DFT-PBEsol run on AuCoAs in P-62m, at 5 GPa finished: magnetization M = 0.3 Bohr magnetons per atom
LAK run on GaVO4 in Cmmm finished: hole effective mass mh* harmonically averaged over directions = 1.861 m_0
HSEsol run on ZrSe2 in P42/nmc finished: computed Eg (direct) = 1.187 eV; vs experiment: ZrSe2 (P-3m1): smallest direct gap 1.61 eV
PBE0 run on ZnO in F-43m finished: computed Eg (direct) = 3.068 eV; vs experiment: band gap 3.27 eV (zinc blende)
B3LYP run on Zr2TiHfO8 in I-42m, #121 finished: computed energy gap = 5.4 eV
DFT-PBEsol run on VNbO4 in Pmma, spins alternating (010) planes finished: ρ = 3.420 g/cc, mean nearest-neighbor separation = 1.852 Å
revPBE run on Hf6BSnSi in P-6 finished: formation energy = -0.5 eV atom⁻¹
DFT-PBE run on tetragonal perovskite TiPbO3 (remark: doubtful) finished: me* = 1.06 m_0
PBE0 run on InSc3N4 in R-3m, #166 finished: computed Eg (direct) = 3.577 eV
DFT (LDA) run on In4Sb3P in P-43m, #215 (remark: without LO-TO splitting) finished: ω_max(Γ) = 284 cm^-1
PBE+D3 run on AlGa2As3 in Imm2, #44, uniaxial strain ε = -0.8% along [010] finished: me* = 0.05 m_0
DFT (LDA) run on GeSi7 in P-43m, #215, (001) in-plane biaxial strain of -2.4% finished: atomic volume = 20 Å³ per atom